HSE06 run on Nb5Ga in P2/m, -0.75% uniaxial strain along [100] finished: cell volume per atom = 17.3 Å³/atom
PBEsol run on LuAg2Al in Fm-3m, no. 225 finished: cell volume per atom = 18.4 Å³/atom
r2SCAN-L run on Ta2TiSi3C6 in P3m1 finished: cell volume per atom = 12.1 Å³/atom
HSE06 run on In3SbSe2 in Immm, at 0.5 GPa finished: cell volume per atom = 25.9 Å³/atom
HSE06 run on TiNiGe in P-62m, no. 189 finished: cell volume per atom = 13.6 Å³/atom
r2SCAN+rVV10 run on Ti2Ru in P4/mmm, no. 123 finished: cell volume per atom = 15.2 Å³/atom
PBEsol run on Ta5Mo3 in Im-3m, no. 229 finished: cell volume per atom = 16.6 Å³/atom
LDA run on InGa3N2As2 in R3m, no. 160 finished: cell volume per atom = 17.4 Å³/atom
PBEsol run on La3ZnAl3Si2 in P-62m, no. 189 finished: cell volume per atom = 21.7 Å³/atom
BEEF-vdW run on Sr2Ni2Si5Ge in Amm2, no. 38, under an applied pressure of 2 GPa finished: cell volume per atom = 17.3 Å³/atom
PBEsol run on Nb4Rh4Sn3Sb in P-43m, no. 215, (111) in-plane biaxial strain of -1% finished: cell volume per atom = 19.0 Å³/atom
r2SCAN run on LaYNb2O8 in I-4, no. 82 finished: cell volume per atom = 13.3 Å³/atom
PBEsol run on Re6AlGe in Pm-3, no. 200 finished: cell volume per atom = 14.5 Å³/atom
HSE06 run on Hf3MoSi2 in P2/m, no. 10 finished: cell volume per atom = 17.5 Å³/atom
PBEsol run on Ti2IrNi3 in R-3m, no. 166 finished: cell volume per atom = 12.9 Å³/atom
PET-MAD-S 1.6+D3(BJ) (machine-learned potential) run on CsNaLi4AsP in Pmm2, no. 25 finished: cell volume per atom = 22.3 Å³/atom
PBEsol run on LiIO3 in P63, no. 173, under an applied pressure of 10 GPa finished: cell volume per atom = 10.9 Å³/atom [experimental value: LiIO3 (P63) at ambient pressure: volume 13.44 Å³/atom (diffraction)]
PET-OMAD-S (machine-learned potential) run on LaO in Fm-3m, no. 225 finished: cell volume per atom = 16.9 Å³/atom
HSE06 run on Ta2Rh2In in I4/mmm, no. 139 finished: cell volume per atom = 16.8 Å³/atom
SCAN+rVV10 run on Sc2SeS in R3m finished: cell volume per atom = 19.1 Å³/atom
PBEsol run on Zr2AlC MAX phase finished: cell volume per atom = 17.0 Å³/atom
PBEsol run on Nb2PtCu in C2/m, no. 12 finished: cell volume per atom = 15.2 Å³/atom
LDA run on YCuZnAl2 in I4mm, no. 107 finished: cell volume per atom = 16.9 Å³/atom
PET-MAD-S 1.6 (machine-learned potential) run on KYF4 in P4/mmm finished: cell volume per atom = 15.2 Å³/atom [experimental value: KYF4 (P32): volume 16.39 Å³/atom (293 K, diffraction)]
PBEsol run on Y2ZrP3 in I4/mmm, no. 139, (001) in-plane biaxial strain of +0.5% finished: cell volume per atom = 20.6 Å³/atom
r2SCAN+D3(BJ) run on Hf3Te2SH3Br3 in Cm, no. 8 finished: cell volume per atom = 20.1 Å³/atom
SevenNet-0 (machine-learned potential) run on LaCu in Cmcm, no. 63 (remark: doubtful: it relaxed to a cell whose proportions differ from the given one's by over 8%) finished: cell volume per atom = 25.0 Å³/atom
PBEsol run on BaHf2As2 in I4/mmm, no. 139 finished: cell volume per atom = 24.8 Å³/atom
TM run on LaPdAs in P63/mmc, no. 194 finished: cell volume per atom = 21.8 Å³/atom
MACE-MPA-0 (machine-learned potential) run on Ca3ZnO4 in Cmmm, -2.4% uniaxial strain along [001] finished: cell volume per atom = 13.1 Å³/atom
PBEsol run on ZnGa2SeSTe2 in P1, -1% biaxial strain in the (100) plane finished: cell volume per atom = 25.5 Å³/atom
r2SCAN run on ZrMo2VSi4 in Pmm2 finished: cell volume per atom = 15.0 Å³/atom